Compound & Space group & Functional & Result & measured \\
\hline
monoclinic RbBiFe2O5 & P2/c, monoclinic & r2SCAN+rVV10 & largest site-resolved magnetic moment 3.49 μ_B; magnetic polarization J 0.00 T; magnetic energy difference ΔE = E_other − E_FM (lowest-energy other order) -392 meV per magnetic atom & - \\
ErBi2O4Br & P4/mmm & GGA-PBE & formation energy from the elements -1.99 eV per atom & - \\
monoclinic W4Si8N16Se3 & Pc, monoclinic & HSE & calculated band gap 1.88 eV & - \\
ZnIr2Se4 & Fd-3m & HSE & calculated band gap 1.64 eV & - \\
rhombohedral Cs7Cu2Bi3 & R-3m, rhombohedral & r²SCAN & volume per atom 46.2 Å^3/atom & - \\
rhombohedral Dy2S3 & R-3, rhombohedral & r²SCAN & volume per atom 26.3 Å^3/atom & Dy2S3 (Pnma): volume = 21.38 Å³/atom (diffraction) \\
hexagonal ScAuGe & P63mc, hexagonal & r²SCAN & net magnetic moment μ 0.00 μB/atom & - \\
orthorhombic LiAlH4 & C2221, orthorhombic & r²SCAN & volume per atom 13.7 Å^3/atom & LiAlH4 (P21/c): volume = 11.47 Å³/atom (diffraction) \\
monoclinic Y3Ni2Ge4 & C2/m, monoclinic & r²SCAN & theoretical density 6.64 g/cm³; energy relative to competing phases 6 meV atom⁻¹; cohesive energy E_c 4.96 eV per atom; electronic density of states at the Fermi level N(E_F) 0.44 per eV per atom & - \\
monoclinic KSbO2 & C2/c, monoclinic & r2SCAN+rVV10 & theoretical density 4.43 g/cm³; energy relative to competing phases -34 meV atom⁻¹; cohesive energy E_c 4.05 eV per atom & - \\
tetragonal V5SiSb2 & I4/mcm, tetragonal & r²SCAN & volume per atom 15.7 Å^3/atom & - \\
trigonal Sr6La2NiC & P-3m1, trigonal & r²SCAN & largest site-resolved magnetic moment 0.39 μ_B; magnetic polarization J 0.00 T; magnitude of the spin polarisation P at the Fermi energy 8 % & - \\